First-principles data

Rb2LiH2(BH4) (P-4m2) was studied in the Bethe-Salpeter equation (on r²SCAN's bands), where its E$_{b}$^BSE (lowest singlet exciton) equals 0.937 eV and its exciton singlet–triplet splitting equals 269.0 meV.
SrYS$_{2}$ (No. 166) was studied in DFT-r2SCAN, where its E$_{f}$ equals -2.35 eV/atom.
YPtSi (No. 62) was studied in r²SCAN+rVV10, where its magnetic moment per atom equals 0.00 μB/atom.
Within DFT-r2SCAN, Ti$_{6}$Re (No. 148) is found to have a mean atomic volume of 16.8 Å³/atom.
Ac$_{2}$BiPo (No. 166) was studied in isotropic Eliashberg theory in PBEsol, where its superconducting critical temperature T$_{c}$ from the isotropic Eliashberg equations equals 0.0 K.
Within DFT-HSE06, NaAg$_{3}$O$_{2}$ (No. 72) is found to have a theoretical band gap of 1.79 eV.
Within DFT-HSE06, B1 cadmium monoxide is found to have an E$_{f}$ of -1.03 eV/atom. Experimentally, it has a formation enthalpy of -258.2 kJ/mol (fcc, 298 K).
Within DFT-r2SCAN, TlTeO2F (Cm) is found to have a mean atomic volume of 20.2 Å³/atom.
Within DFT-r2SCAN, HgAl$_{2}$S$_{4}$ (No. 82) is found to have a hole effective mass in the heaviest direction of 2.44 m_e, a separation ΔE between the top valence band and the next lower band at the hole band edge of 0.33 eV, a minimum vertical separation between the two lowest conduction bands near the CBM of 1.47 eV, a smallest separation ΔE$_{min}$ to the next band for near-edge hole states of 0.16 eV, an abs(E$_{c}$↑ − E$_{c}$↓) of 0.00 eV and an abs(E$_{v}$↑ − E$_{v}$↓) of 0.00 eV.
MgGa$_{2}$N$_{2}$ (No. 194) was studied in DFT-r2SCAN, where its electron effective mass equals 0.47 m_e.
Within an optimally tuned hybrid with spin-orbit coupling, TaSbO4 (Pna21) is found to have a theoretical band gap of 4.55 eV. Experimentally, TaSbO4 (Pna21) has a band gap of 3.7 eV (powder, diffuse reflectance).
Within DFT-r2SCAN, ordered PdGa$_{0.5}$Al$_{0.5}$ (No. 225) is found to have a mean atomic volume of 14.3 Å³/atom.
Within scattering in proportion to the density of states in r²SCAN with spin-orbit coupling, Sc$_{2}$CCl$_{2}$ (No. 166) (temperature: 600, doping: 20) is found to have an n-type Seebeck coefficient S (n = 10²⁰ cm⁻³, T = 600 K, scattering rate ∝ DOS) of -281 uV/K and a thermoelectric power for 10²⁰ holes/cm³ at 600 K in the DOS scattering model of 298 uV/K.
ThAs$_{2}$ (thorium diarsenide) (No. 129) was studied in r²SCAN+rVV10, where its mass density equals 8.83 g/cm³, its formation energy ΔE$_{cp}$ relative to the most competing phases equals 13 meV atom⁻¹, its E$_{coh}$ equals 5.38 eV/atom and its DOS at the Fermi level equals 0.30 per eV per atom.
Li$_{3}$BiSe$_{3}$ (No. 161) was studied in DFT-HSE06, where its theoretical E$_{g}$^dir equals 3.16 eV.
Within Boltzmann equation in PET-MAD, on a structure that the potential relaxed and DFT didn't, K$_{4}$LiGaO$_{4}$ (No. 23) (temperature: 300) is found to have an off-diagonal fraction κ$_{OD}$/κ$_{L}$ at 300 K (phonon Boltzmann transport, MLFF) of 37 %, a proportion of heat-carrying phonon scattering due to 4-phonon interactions at 300 K (Peierls-Boltzmann equation, machine-learning force field) of 16 % and a cutoff MFP giving half of the total lattice thermal conductivity at 300 K by the BTE with a machine-learned force field of 3.2 nm.